With r2SCAN, we obtain for Be2CdSe2Te2Zn in No. 8 an energy relative to the composition-weighted average of Be2CdZnTe4 and Be2CdZnSe4 in their Cm forms of 27.30 meV atom⁻¹.

Calculations on the beta-N4Sn3(0001) surface in No. 176 (t_film = 3.4 Å) with PBEsol yield a valence band maximum below the vacuum level of 6.14 eV. As measured, N4Sn3 (Fd-3m) has an ionisation energy of 5.9 eV (film).

With HSE06, we obtain for an atomically thin sheet of Ge4H (Cl substitution at the outermost H sites) a calculated direct band gap of 0.733 eV.

Calculations on an atomically thin sheet of Ga6Se5Te with BLYP (remark: doubtful) yield an electron affinity χ of 3.75 eV.

Calculations on a neutral N vacancy in Ge3N4 in I-43d (28-atom cell, N-rich) with SevenNet-l3i5+D3(BJ) (machine-learned potential) yield an energy of formation of 1.96 eV.

Calculations on a sheet of MnZnPCl in R3m (2 layers) with PBE+D3(BJ) (remark: not the ground state; doubtful: the k-mesh, or the interpolation on it, may be too coarse) yield a total magnetic moment per atom of 1.23 μB per atom.

With PBE+D3(BJ), we obtain for TlGa3Ge4Te4 in Cm a unit-cell edge length a of 23.45 Å, a b lattice parameter of 4.121 Å, a unit-cell parameter c of 7.131 Å, a calculated density of 5.880 g/cm3, an average nearest-neighbor distance of 2.549 Å and a conventional unit cell angle β of 95.47 deg.

Calculations on Nb2S2SeTe in No. 156 with PBE+D3(BJ) (remark: doubtful) yield a density of states within about 0.4 eV of the Fermi energy of 0.799 states/eV per atom.